Simulation summary

| crystal | space group | system | functional | remark | result | measured |
|---|---|---|---|---|---|---|
| ordered HgSe0.5Te0.5 | Pmmm | - | vdW-DF-cx | - | density of states within about 0.4 eV of the Fermi energy 0.469 states/eV per atom | - |
| SrSnS3 | R3m | - | GLLB-SC | - | hole effective mass mh* harmonically averaged over directions 1.401 m₀ | - |
| SbIn | C2/m | - | DFT-PBEsol | - | wavenumber of the lowest-lying optical phonon at the Brillouin zone centre (negative if imaginary) 11.19 cm^-1 | - |
| Y5N3P2 | R-3m | - | PET-OMat-S (machine-learned potential) | - | elastic stiffness constant C44 93.80 GPa | - |
| Ba3Zr2SnO9 | Cmmm | under an applied pressure of 10 GPa | PET-OMAD-S (machine-learned potential) | - | mean atomic volume 14 Å^3/atom | - |
| ordered Hf0.5Ti0.5Te2 | P-3m1 | - | optB88-vdW | doubtful: it includes the strain energy of another functional's geometry | formation enthalpy -0.8 eV/atom | - |
| hexagonal NiSb | - | uniaxial strain ε = +2% along [0001] | MACE-MPA-0 (machine-learned potential) | - | mean atomic volume 18 Å^3/atom | unstrained NiSb (P63/mmc): volume 17.22 Å³/atom (diffraction) |
| ScGaP2O8 | P-4 | ε_biax = -1% in the (001) plane | DFT-r2SCAN | - | mean atomic volume 17 Å^3/atom | - |